Simulation summary

| Compound | Symmetry | Method | Vibrationally corrected PBEsol equilibrium volume at 300 K [Å3/atom] | measured |
|---|---|---|---|---|
| NaGaTe2 (sodium gallium telluride) | I4/mcm | PBEsol, at 300 K with vibrations | 28.42 | - |
| Hf3SnO8 (hafnium tin oxide) | P1 | PBEsol, at 300 K with vibrations | 11.69 | - |
| L10 MnPd | P4/mmm | PBEsol, at 300 K with vibrations | 13.99 | volume = 14.84 Å³/atom (diffraction) |
| Mn3AlC (manganese aluminum carbide) | Pm-3m | PBEsol, at 300 K with vibrations | 10.73 | - |
| Pm-Er compound Pm3Er | P63/mmc | PBEsol, at 300 K with vibrations | 32.01 | - |
| Lu2CoGe2 | C2/m | PBEsol, at 300 K with vibrations | 18.11 | - |
| Fe-Co compound Fe7Co | Im-3m | PBEsol, at 300 K with vibrations | 11.03 | - |
| fct CoPt | - | PBEsol, at 300 K with vibrations | 13.08 | volume = 13.34 Å³/atom (diffraction) |